First-principles data

Within PET-MAD-S 1.6 (machine-learned potential), L12 TaRh₃ is found to have a volume per atom of 14.5 Å³ per atom. As measured, it has a volume of 14.38 Å³/atom (diffraction). Within DFT (PBEsol), KLaHf2O6 (Fm-3m) (on the lattice of KLaTi2O6) (remark: doubtful) is found to have an effective mass of electrons of 1.37 m_e. NdGa₃ (Pm3̄m) was studied in r²SCAN+rVV10, where its theoretical bandgap energy equals 0.00 eV. Within DFT (PBEsol), HfZrTi₂O₈ (Pm) (uniaxially strained by +1.5% along [010]) (remark: doubtful) is found to have a direction-averaged hole mass mh (harmonic mean) of 5.774 m_e. HfTi₂GeO₈ (Imm2) (cell parameters taken from HfSn₂GeO₈) was studied in GLLB-SC, where its effective mass of electrons equals 0.96 m_e. Within DFT-LDA, rhombohedral GeSe (R3m) (remark: without LO-TO splitting) is found to have a highest Γ-point phonon frequency of 143 cm-1. When GeSe (gamma, hexagonal layered, P63mc) is measured, the highest zone-centre phonon is 269 cm⁻¹ (Raman spectroscopy). CuAl3 (I4/mmm) was studied in BLYP, where its mean density of states in a window of roughly ±0.2 eV centred on EF equals 0.338 states/eV per atom and its Fermi velocity averaged over the Fermi surface equals 13.09 10⁵ m/s. Within PBE+D4, InGaAs2 (R-3m) (+1.6% biaxial strain in the (0001) plane) is found to have a theoretical bandgap energy of 0.00 eV. In experiments on unstrained Ga0.5In0.5As (alloy, F-43m), the band gap is 0.81 eV. Sn₄S₅Se₃ (Cm) (uniaxially strained by -3% along [010]) was studied in PBE+D3(BJ), where its volume per atom equals 23.3 Å³ per atom. Cs₂Te₃ (Cmc2₁) was studied in DFT (PBEsol), where its volume per atom equals 42.6 Å³ per atom. Within DFT (PBEsol), Mg₃Al (P6₃/mmc) is found to have a volume per atom of 20.6 Å³ per atom. Within PET-MAD-S 1.6 (machine-learned potential), B5N2Sb3 (Imm2) is found to have a formation energy of 0.52 eV per atom.